{"compound": "NbNi3", "space_group": "Pmmn", "system": "+1.2% biaxial strain in the (010) plane", "method": "DFT-r2SCAN", "calculated bandgap [eV]": 0.0}
{"compound": "SnO (tin(II) oxide)", "system": "freestanding sheet, strained -1.6% along both in-plane axes", "method": "DFT-PBEsol", "remark": "without LO-TO splitting", "top zone-centre optical mode [cm^-1]": 581}
{"compound": "CuAu-ordered GaAlN2", "method": "GW (G0W0@PBE)", "calculated direct band gap [eV]": 4.312}
{"compound": "KNaVF6", "space_group": "#216", "system": "-1% biaxial strain parallel to (001)", "method": "DFT-PBEsol", "total magnetic moment per atom [μ_B/atom]": 0.1}
{"compound": "AgInSTe", "space_group": "#24", "system": "uniaxial strain ∥ [010]: -2.25%", "method": "DFT-PBEsol", "lattice parameter a [Å]": 6.081, "lattice parameter b [Å]": 6.053, "lattice parameter c [Å]": 12.16, "volumetric mass density [g/cm3]": 5.676, "mean nearest-neighbour distance [Å]": 2.575, "minimum first-shell distance around Ag [Å]": 2.510}
{"compound": "GeSi5N8", "space_group": "#6", "system": "-0.75% biaxial strain parallel to (001)", "method": "HSE06@PBE", "calculated bandgap [eV]": 5.5}
{"compound": "Hf4ZrCN4", "space_group": "#160", "system": "uniaxial strain ∥ [1-100]: -1.2%", "method": "PET-OMat-S (machine-learned potential)", "energy difference ΔE with respect to the unstrained lattice [meV per atom]": 1.857, "longitudinal stress in uniaxial tension (+) or compression (−) [GPa]": -4.144}
{"compound": "Ba2AgSb", "space_group": "#225", "method": "PBE+D3(BJ)", "lowest zone-centre optic mode frequency (negative when imaginary) [cm^-1]": 61.49}
{"compound": "SnI2 (stannous iodide)", "space_group": "#62", "method": "r2SCAN+rVV10", "E_f [eV atom⁻¹]": -0.8, "measured": "SnI2 (C2/m): formation enthalpy -34.3 kcal/mol (298 K)"}
{"compound": "ZrSi2", "space_group": "Fddd", "method": "DFT-PBEsol", "mean atomic volume [Å³ per atom]": 16, "measured": "ZrSi2 (Cmcm): volume 16.79 Å³/atom (diffraction)"}
{"compound": "WN (tungsten mononitride)", "space_group": "#194", "system": "uniaxial strain ∥ [1-100]: +2.25%", "method": "SevenNet-0 (machine-learned potential)", "mean atomic volume [Å³ per atom]": 10, "measured": "unstrained WN (P-6m2): volume 10.23 Å³/atom (diffraction)"}
{"compound": "Pt3In3BC", "space_group": "#38", "method": "DFT (LDA)", "remark": "doubtful", "electronic DOS in a window of about ±0.2 eV centered on the Fermi energy [states/eV per atom]": 0.346}